DFT-PBE gives InBAsSb (space group Pmm2) a density of 5.673 g/cm³, a mean distance to the nearest neighbour of 2.309 Å, a lattice constant a of 3.409 Å, a lattice constant b of 4.074 Å, a lattice constant c of 6.792 Å and a mean distance from the B site to its 4 nearest neighbours of 2.232 Å.
DFT-PBE predicts that TlSbO3 (space group R-3) has a density of 6.137 g/cm³, a mean distance to the nearest neighbour of 2.136 Å, a lattice constant a of 5.406 Å, a lattice constant c of 24.00 Å and a mean distance from the Tl site to its 3 nearest neighbours of 2.570 Å. Experiment gives it a = 5.315, c = 21.514 Å (powder, X-ray diffraction).
DFT-PBEsol predicts that bcc Ag has a density of 10.67 g/cm³, a mean distance to the nearest neighbour of 2.794 Å, a lattice constant a of 3.226 Å and a shortest distance from Ag to another atom of 2.794 Å. Experimentally, Ag (Fm-3m) has a density of 10.5 g/cm³ (bulk).
DFT-PBEsol predicts that Mo has a density of 10.41 g/cm³, a mean distance to the nearest neighbour of 2.709 Å, a lattice constant a of 3.128 Å and a mean distance from the Mo site to its 8 nearest neighbours of 2.709 Å. When it is measured, the density is 10.22 g/cm³ (at STP) and a = 3.147 Å (bcc, 298 K).